Computed values

formula, space group, system, measured, functional, remark, result
MgCd3Ga5, Fmm2, +1.2% shear strain between [100] and [001], -, DFT-PBEsol, -, density of states within about 0.2 eV of the Fermi level 0.360 states/eV per atom; energy relative to the unstrained cell 0.098 meV/atom; shear stress 0.162 GPa
Pd₂Zn₃ intermetallic, "P3̄m1, No. 164", -, -, DFT-PBEsol, -, density of states within about 0.2 eV of the Fermi level 0.371 states/eV per atom
As1 Te1 U1, "I4/mmm, No. 139", -, "ordered moment = 1.59 μB (for U, at liquid helium temperature, by neutron diffraction)", PBEsol+SOC, doubtful, "density of states within about 0.2 eV of the Fermi level 1.863 states/eV per atom; largest spin moment on one atom 1.405 μB; largest orbital moment on one atom, in size 2.148 μB"
scandium platinum antimonide ScPt₅Sb, "P4/mmm, No. 123", 1.5 GPa, -, optB88-vdW, -, density of states within about 0.2 eV of the Fermi level 0.173 states/eV per atom